In the lab, unstrained InS (Pnnm) shows a volume of 23.29 Å³/atom (diffraction). orthorhombic indium monosulfide (InS) (Pnnm) (ε_biax = +0.5% in the (100) plane) was studied in optB88-vdW, where its V/N equals 24.6 Å³ per atom.
GaAl5P5As (Cm) (-1% biaxial strain in the (001) plane) was studied in SCAN+rVV10, where its computed minimum direct energy gap equals 1.990 eV.
Within PBE0-1/3, orthorhombic Zn3Hg2CdS6 (Pmm2) is found to have a computed minimum direct energy gap of 3.135 eV.
rhombohedral Sc3S2 (R-3m) ([11-20], [0001] shear strain component = +2.25%) was studied in PET-OMat-S (machine-learned potential), where its lowest q = 0 optical phonon frequency ν_opt (minus sign if imaginary) equals 126.3 1/cm.
Within r2SCAN+rVV10, tetragonal Rh3Nb2Mn (P4/mmm) (remark: not the ground state) is found to have a magnetization M of 0.74 μ_B/atom.
Within AM05, orthorhombic Zr2SiGe (Pmn21) is found to have a N(E) within ~0.4 eV of EF of 0.316 states/eV per atom.
Within DFT-LDA, tetragonal Li2K2SeTe (P4mm) (uniaxial [110] strain of -1.2%) is found to have a static εr of 8.2.
Experimentally, YAlO3 (perovskite, Pnma) has a formation enthalpy of -1813.4 kJ/mol, or -3.7589 eV/atom (298 K). Within vdW-DF-C09, monoclinic yttrium orthoaluminate (YAlO3) (P21/m) (remark: doubtful: it includes the strain energy of another functional's geometry) is found to have a formation energy per atom of -3.48 eV atom⁻¹.
As measured, unstrained YSi2 (AlB2 type, P6/mmm) has a = 3.85, c = 4.14 Å. As measured, unstrained YSi2 (hexagonal, P6/mmm) has a density of 4.265 g/cm³ (X-ray). hexagonal yttrium disilicide (YSi2) (P6/mmm) (uniaxial [0001] strain of -0.8%) was studied in r2SCAN meta-GGA, where its a equals 4.088 angstrom, its cell length c equals 3.949 angstrom, its density equals 4.215 g/cm³, its mean nearest-neighbour distance equals 2.599 angstrom, its distance from silicon to the closest atom in its first coordination shell equals 2.360 angstrom and its distance from Si to its farthest first-shell neighbor equals 2.360 angstrom.
Within DFT (PBEsol), triclinic GaCsGeBrCl5 (P1) is found to have a formation energy per atom of -1.24 eV atom⁻¹.
tetragonal Pd2Ta (I4/mmm) was studied in WC, where its N(E) within ~0.2 eV of EF equals 0.542 states/eV per atom and its average vF equals 3.921 10⁵ m/s.
Within HSE06 hybrid DFT, tetragonal Al2Cu2PtIrHf2 (P-4m2) (remark: doubtful: it includes the strain energy of another functional's geometry) is found to have a formation energy per atom of -0.81 eV atom⁻¹.
Within HSE06 hybrid DFT, tetragonal SnAl3Co4 (P4/mmm) is found to have a computed bandgap of 0.00 eV.
rhombohedral NiAlF6 (R-3) (with the lattice vectors of CrNiF6) was studied in DFT (PBEsol) (remark: doubtful: two programs disagree under PBEsol), where its N(E) within ~0.2 eV of EF equals 0.796 states/eV per atom, its spin polarization near the Fermi level equals -91.17 % and its highest spin magnetic moment among all atomic sites equals 2.099 Bohr magnetons.
Within DFT (PBEsol), trigonal WVSi2C4 (P3m1) is found to have a N(E) within ~0.2 eV of EF of 0.330 states/eV per atom, a GH of 98.01 GPa, a VRH-averaged elastic modulus E of 257.5 GPa, an elastic tensor component C11 of 390.1 GPa, an elastic tensor component C12 of 137.5 GPa and an elastic tensor component C13 of 145.3 GPa.
Within r2SCAN+rVV10, HgO (P3221) (+1.5% biaxial strain in the (11-20) plane) is found to have a computed minimum direct energy gap of 1.787 eV.